Calculated properties

[LDA] trigonal FeMgCs2H6 (#164): effective mass of electrons = 0.97 m_0
[PET-OMat-S (machine-learned potential)] rhombohedral Cu2AgCo (#160): bulk modulus K = 132 GPa
[SevenNet-0 (machine-learned potential)] tetragonal Ga5In3Sb8 (#115), neutral indium vacancy (site 2 of 2), 32 atoms per supercell, pure elements as reference: E_f = 1.21 eV
[SCAN+rVV10] tetragonal AuPtLaSi2 (#129), (1 0 0) surface, 12.9 Å thin film: DOS near E_F (about ±0.2 eV) = 0.448 states/eV per atom
[r2SCAN+SOC] rhombohedral SnCuAu2 (#160), platinum on the gold site (10-fold site), 1-in-16 replacement: DOS near E_F (about ±0.4 eV) = 0.339 states/eV per atom
[GGA-PBEsol] monoclinic FeNa4O3 (#9): cell length a = 10.85 angstrom, b-axis lattice constant = 5.748 angstrom, c-axis lattice parameter = 8.261 angstrom [measured: a = 10.967, b = 5.82, c = 8.224 Å (diffraction, on the paper's own axes)]
[PBEsol+DMFT] cubic Ga6IrRuBa2 (#225), nickel on the ruthenium site, 1-in-4 replacement: long-time d-shell moment in the paramagnet (maximum over sites) = 0.033 μ_B, maximum instantaneous local moment of a d shell = 1.417 μ_B
[GGA-PBEsol] ZnRhY, thin (10-10)-oriented layer, ≈12-Å-thick layer with the outermost Rh substituted by Ir, indices in the ordered crystal's lattice basis: DOS near E_F (about ±0.2 eV) = 0.393 states/eV per atom